DFT results

## GaInNAs in R3m, (11$\bar{2}$0) in-plane biaxial strain of +1%
DFT-LDA results
volume: 18.3 Å^3/atom

## ordered RuSi$_{0.25}$Ge$_{0.75}$ in R3, in the Co$_{4}$SiGe$_{3}$ lattice
DFT (PBEsol) results
K$_{0}$: 470 GPa

## L12 PtFe$_{3}$
DFT (PBEsol) results
a: 3.675 Å
calculated density: 12.13 g/cm^3
⟨d$_{NN}$⟩: 2.599 Å
measured: a = 3.727 Å

## PbCsI$_{2}$Br perovskite in P4/mmm
B3PW91 results
theoretical VBM–CBM gap: 2.37 eV

## Y$_{2}$La$_{4}$O$_{9}$ in C2/m, (100) in-plane biaxial strain of -2.25%
DFT (PBEsol) results
electron band mass: 1.18 m0

## t-hafnium dioxide, -1.5% biaxial strain parallel to (001), zero out-of-plane strain
DFT (PBEsol) results
frequency of the lowest Γ-point optical mode (negative values denote imaginary frequencies): 112.9 1/cm
average electronic part of the relative permittivity: 5.142
measured: unstrained HfO2 (phase not stated): electronic permittivity = 4 (from refractive index squared)

## ordered Ga$_{0.75}$Al$_{0.25}$N in Amm2, +2% axial strain in the [010] direction
DFT (PBEsol) results
remark: without LO-TO splitting
maximum zone-center phonon frequency (no LO-TO splitting): 682 1/cm

## WTi$_{5}$C$_{3}$ in Cm
GFN1-xTB (tight binding) results
frequency of the lowest Γ-point optical mode (negative values denote imaginary frequencies): 129.2 1/cm

## Ru$_{3}$PdGeSi$_{3}$ in Pm
DFT (PBEsol) results
calculated density: 8.501 g/cm^3
⟨d$_{NN}$⟩: 2.430 Å
a: 5.735 Å
unit cell dimension b: 3.021 Å
unit-cell edge length c: 6.387 Å
conventional unit cell angle β: 90.24 degrees

## cubic gallium monoarsenide
rev-vdW-DF2 results
volume: 23.3 Å^3/atom
measured: volume = 22.59 Å³/atom (diffraction)

## LaCuNa$_{2}$Cl$_{6}$ in Fm$\bar{3}$m, under 2 GPa
DFT (PBEsol) results
a: 10.14 Å
calculated density: 2.937 g/cm^3
⟨d$_{NN}$⟩: 2.658 Å
avg. NN distance at the Na site (12 neighbors): 3.588 Å

## Cu$_{2}$LaGe$_{2}$ in I4/mmm
DFT (PBE) results
average DOS within approximately ±0.2 eV of the Fermi level: 0.286 states/eV per atom

## SnNiSe in P2$_{1}$3, (111) in-plane biaxial strain of -2%
DFT (PBE) results
a: 6.066 Å
calculated density: 7.637 g/cm^3
⟨d$_{NN}$⟩: 2.468 Å
shortest Ni nearest-neighbour distance: 2.398 Å
maximum first-shell Ni–neighbour separation r$_{max}$: 2.613 Å
out-of-plane strain normal to (111): 1.788 %

## MnLa$_{2}$Sb$_{4}$ in P$\bar{4}$m2, [100]–[001] shear strain: +1.8%
DFT-LDA results
magnetic moment: 0.00 μ_B/atom

## Si$_{2}$CGe in P3m1
DFT (PBE) results
a: 3.472 Å
unit-cell edge length c: 17.79 Å
calculated density: 3.778 g/cm^3
⟨d$_{NN}$⟩: 2.063 Å
shortest Ge nearest-neighbour distance: 2.276 Å
maximum first-shell Ge–neighbour separation r$_{max}$: 2.406 Å

## Al$_{4}$ZnMgO$_{8}$ in F$\bar{4}$3m
BLYP results
remark: doubtful: it includes the strain energy of another functional's geometry
formation energy per atom: -3.08 eV per atom

## Sn$_{5}$S$_{2}$Se$_{2}$Te in Imm2, (010) in-plane biaxial strain of -1.5%
DFT (PBEsol) results
volume: 25.5 Å^3/atom

## InGaLi$_{2}$I$_{6}$ in Fm$\bar{3}$m
PET-OMat-S (machine-learned potential) results
frequency of the lowest Γ-point optical mode (negative values denote imaginary frequencies): -129.1 1/cm

## Ba2Ag2CS in P-6m2
r2SCAN meta-GGA results
a: 4.328 Å
unit-cell edge length c: 8.835 Å
calculated density: 6.192 g/cm^3
⟨d$_{NN}$⟩: 2.710 Å

## SnSiO4 in Pc, +4.5% biaxial strain in the (001) plane, other dimensions held
HSE06@PBE results
theoretical VBM–CBM gap: 4.98 eV

## Sn$_{2}$CuAu in Pmma
DFT-LDA results
volume: 20.2 Å^3/atom

## TaHfPb$_{2}$O$_{6}$ in P4/mmm
MACE-MPA-0 (machine-learned potential) results
frequency of the lowest Γ-point optical mode (negative values denote imaginary frequencies): -64.29 1/cm

## B2 ruthenium monoaluminide, (111) in-plane biaxial strain of -0.75%
TPSS results
average DOS within approximately ±0.2 eV of the Fermi level: 0.770 states/eV per atom
Fermi velocity averaged over the Fermi surface: 5.666 10⁵ m/s

## Zn$_{2}$MgO$_{3}$ in Cm, +1.6% axial strain in the [100] direction
DFT (PBE) results
maximum first-shell Mg–neighbour separation r$_{max}$: 2.002 Å
avg. transverse strain ε$_{T}$: -0.529 %